DFT results

- Na4CoO4 (space group P21/c, no. 14): r2SCAN computed least direct gap 1.48 eV
- NaRa2IO6 (space group R-3m, no. 166): r2SCAN density 7.47 g/cm³, energy above competing phases 40 meV/atom, cohesive energy 4.14 eV/atom
- UAsS (space group I4/mmm, no. 139): r²SCAN+rVV10 volume 21.1 Å³/atom [expt.: UAsS (P4/nmm): volume 20.41 Å³/atom (diffraction)]
- LaSeS (space group P21/c, no. 14): r2SCAN formation energy -2.10 eV/atom
- PbHgF6 (space group R-3): r²SCAN+rVV10 density 7.09 g/cm³, cohesive energy 3.07 eV/atom
- Mg2PCl (space group R-3m, no. 166): r²SCAN+rVV10 density 2.40 g/cm³, cohesive energy 3.35 eV/atom
- CeRhSi2 (space group Cmcm, no. 63): r2SCAN density 6.71 g/cm³, energy above competing phases 11 meV/atom, cohesive energy 5.66 eV/atom, states at Fermi level 1.04 per eV per atom
- K2PdH4 (space group I4/mmm, no. 139): r²SCANh volume 18.5 Å³/atom